Computed values

2H-tungsten diselenide by LDA -> volume 19.5 Å³/atom; vs experimental value: volume = 20.26 Å³/atom (diffraction)
RbKNaRhH6 in P3m1, #156 by rev-vdW-DF2 -> volume 16.9 Å³/atom